Q: What does DFT (PBEsol) give for Ca2Mg2Au4AlGa in C222 (-4.5% biaxial strain in the (010) plane)?
A: The softest optical mode frequency at q = 0 (negative if unstable) is 15.97 cm-1.

Q: What does DFT-LDA give for Nb5Mo3 in P4/mmm (+2% biaxial strain in the (100) plane, other dimensions held)?
A: The calculated band gap Eg is 0.00 eV.

Task: estimate the HSE06 hybrid DFT result for Li2CaPbBr6 in R3 (remark: without LO-TO splitting).
Answer: highest optical phonon frequency at Γ 227 cm-1

Q: What does DFT (PBEsol) give for MgBe2Se3 in Cc?
A: The calculated lowest direct bandgap is 2.781 eV.

Q: What does DFT (PBEsol) give for HfTaNbC3 in Imm2 (-1.5% uniaxial strain along [100], other dimensions held)?
A: The near-Fermi-level density of states (DOS, window half-width ≈ 0.2 eV) is 0.295 states/eV per atom, the strain energy per atom is 4.801 meV/atom and the σ_uniaxial (tensile > 0) is -9.221 GPa.

Q: What does DFT (PBEsol) give for HfTiO4 in I41md (+3.6% uniaxial strain along [001], other dimensions held)?
A: The calculated lowest direct bandgap is 2.384 eV.

Task: estimate the DFT-LDA result for LaY2LuO6 in P3m1.
Answer: mean atomic volume 13.4 Å3/atom

Experiment gives Zn2TiO4 (cubic inverse spinel, Fd-3m) an optical gap of 3.56 eV (direct Tauc plot, phase assigned within multiphase powder, diffuse reflectance Tauc plot).
Q: What does CAM-B3LYP give for dizinc titanate (Zn2TiO4) in P-3m1?
A: The calculated band gap Eg is 7.92 eV.

Q: What does GW (G0W0 from r2SCAN) give for ScSbNi2O6 in R3 (remark: not the ground state)?
A: The calculated band gap Eg is 4.04 eV.

Q: What does r2SCAN+SOC give for Ti2HfC3 in Immm?
A: The formation energy from the elements is -1.03 eV per atom.

Task: estimate the PET-OMat-S (machine-learned potential) result for Ni3Sn4 in C2/m (at 5 GPa) (remark: without LO-TO splitting).
Answer: highest optical phonon frequency at Γ 264 cm-1

Q: What does HSE06 hybrid DFT give for La2YFe3Si6 in C2/m (+3.38% shear strain between [100] and [010])?
A: The near-Fermi-level density of states (DOS, window half-width ≈ 0.4 eV) is 0.541 states/eV per atom, the strain energy per atom is 3.584 meV/atom and the shear stress σs is 1.986 GPa.

Task: estimate the PET-OMat-S (machine-learned potential) result for WNi6In in P4/mmm.
Answer: mean atomic volume 12.4 Å3/atom

Task: estimate the DFT (PBEsol) result for Mo2IrNi in Pmm2.
Answer: VRH Poisson's ratio 0.294, longitudinal wave speed cL in a polycrystal 6.070 km s⁻¹, S-wave velocity of the polycrystalline material 3.278 km s⁻¹ and Debye temperature derived from elastic moduli 454.9 K

Q: What does DFT (PBEsol) give for ZrMoGe4 in Cmmm (on the lattice of WMoGe4)?
A: The near-Fermi-level density of states (DOS, window half-width ≈ 0.2 eV) is 0.364 states/eV per atom, the free-carrier plasma energy averaged over all directions is 5.077 eV and the direction-averaged ρλ is 13.30 10⁻¹⁶ Ω m².

Measurements on unstrained LiZnN (F-43m) find a band gap of 1.91 eV (at an unstated temperature).
Task: estimate the HSE06@PBE result for half-Heusler lithium zinc nitride (-1% uniaxial strain along [111]).
Answer: calculated lowest direct bandgap 1.936 eV

Q: What does r2SCAN+rVV10 give for HfSn2Se6 in C2/m?
A: The formation energy from the elements is -0.77 eV per atom.

Task: estimate the DFT-LDA result for rutile-type tungsten(IV) oxide.
Answer: near-Fermi-level density of states (DOS, window half-width ≈ 0.4 eV) 0.260 states/eV per atom

Task: estimate the AM05 result for ScRhCuSi2 in F222.
Answer: near-Fermi-level density of states (DOS, window half-width ≈ 0.4 eV) 0.570 states/eV per atom

Task: estimate the r2SCAN meta-GGA result for KInO2 in R-3m.
Answer: εs 9.7

When ZrO2 (phase not stated) is measured, the thermal conductivity is 2 W/(m K) (typical value).
Task: estimate the PET-OMat-S (machine-learned potential) result for ZrO2 in Pca21.
Answer: mean κ_lat (T = 300 K) 6.535 W m-1 K-1 and isotropic average of the lattice thermal conductivity tensor at 300 K in the absence of isotopic disorder 6.582 W m-1 K-1

Q: What does DFT (PBEsol) give for V3ZnC2 in P63/mmc?
A: The formation energy from the elements is -0.50 eV per atom.

Task: estimate the r2SCAN meta-GGA result for TaSbV2O10 in Amm2.
Answer: calculated band gap Eg 2.00 eV

Task: estimate the PET-MAD-S 1.6 (machine-learned potential) result for W2CuPd3 in Pmm2.
Answer: isotropic shear modulus μ (Hill approximation) 94.66 GPa, Young's modulus E in the Hill approximation 248.9 GPa, VRH Poisson's ratio 0.315, longitudinal wave speed cL in a polycrystal 4.944 km s⁻¹, S-wave velocity of the polycrystalline material 2.569 km s⁻¹ and Debye temperature derived from elastic moduli 351.2 K